Formula	Space group	Functional	Atomic volume [Å3/atom]	experimental value
TaC	P3m1	GGA-PBE	14.1	TaC (Fm-3m): volume 11.04 Å³/atom (diffraction)